Computed values

Au2GeO3 (space group Cc, #9) by MACE-MPA-0+D3(BJ) (machine-learned potential) => shear modulus (Hill average) 14.20 GPa, Young's modulus (Hill average) 39.39 GPa, Poisson's ratio (Hill average) 0.387, longitudinal speed of sound in a polycrystal 2.881 km/s, transverse speed of sound in a polycrystal 1.239 km/s, elastic Debye temperature 167.6 K
Ba3STe2 (space group I4/mmm, #139) by hybrid DFT (HSE06) (remark: doubtful) => mean electron effective mass 0.38 electron masses
ZnZr2N (space group R3m, #160) by rSCAN (remark: doubtful: it includes the strain energy of another functional's geometry) => formation energy -1.07 eV per atom
Ge3SiO8 (space group R-3, #148) by rigid-ion Morse (force field) => volume 8.7 Å³ per atom
ScZrP (space group P4/nmm, #129) by DFT (PBEsol) => density of states within about 0.2 eV of the Fermi level 0.897 states/eV per atom, shear modulus (Hill average) 55.72 GPa, Young's modulus (Hill average) 143.6 GPa, elastic constant C11 143.1 GPa, elastic constant C12 96.22 GPa, elastic constant C13 77.41 GPa
LiLa2AuO2Te2 (space group P-4m2, #115), biaxially strained by +1.5% in the (001) plane by DFT (r2SCAN) => static dielectric constant 22.3
BaAu (space group P6_3/mmc, #194) by DFT (r2SCAN) (remark: doubtful) => resistivity times mean free path, ρλ (in the basal plane) 30.90 10⁻¹⁶ Ω m²
MnPtNi2 (space group P4/mmm, #123) by DFT (LDA) => density of states within about 0.2 eV of the Fermi level 1.264 states/eV per atom, mean Fermi velocity 2.377 10⁵ m/s, spin polarisation near the Fermi level 29.98 %, largest spin moment on one atom 2.969 μB
La3YIn4S12 (space group Pm, #6) by DFT (PBEsol) => theoretical band gap 1.54 eV
HgZn3Se2Te2 (space group R3m), +1% uniaxial strain along [1-100] by DFT (PBEsol) => energy relative to the unstrained cell 0.392 meV/atom, uniaxial stress, positive in tension 0.514 GPa
Ta4Al2CN (space group P-3m1, #164) by DFT (r2SCAN) => volume 14.0 Å³ per atom
SnSi7 (space group Cm), -0.8% biaxial strain in the (001) plane by hybrid DFT (HSE06) => theoretical smallest direct gap 1.069 eV, energy relative to the unstrained cell 1.600 meV/atom, mean in-plane stress, positive in tension -1.492 GPa
NbW3TiC5 (space group P3m1, #156) by DFT (PBEsol) => volume 10.5 Å³ per atom
SnSb2Te4 (space group R-3m), -2.4% biaxial strain in the (0001) plane by BEEF-vdW (remark: without LO-TO splitting) => highest zone-center phonon frequency 165 cm⁻¹ [measured: unstrained SnSb2Te4 (R-3m): highest zone-centre phonon 160.9 cm⁻¹ (Raman scattering)]
silica (space group P6_322, #182) by DFT (r2SCAN) => mean electronic relative permittivity 2.088, long-wavelength refractive index (mean over directions) 1.445, birefringence (extraordinary less ordinary index) 0.004 [measured: SiO2 (amorphous): electronic permittivity 2.25; SiO2 (amorphous, fused quartz): refractive index 1.46 (visible); SiO2 (quartz (amethyst), P3121): size of the birefringence 0.009 (single crystal)]
SrCaSeTe (space group R3m, #160) by DFT (PBEsol) => hole mass (harmonic mean over directions) 0.362 m_e, shear modulus (Hill average) 26.99 GPa, Young's modulus (Hill average) 66.90 GPa, elastic constant C11 75.86 GPa, elastic constant C12 22.56 GPa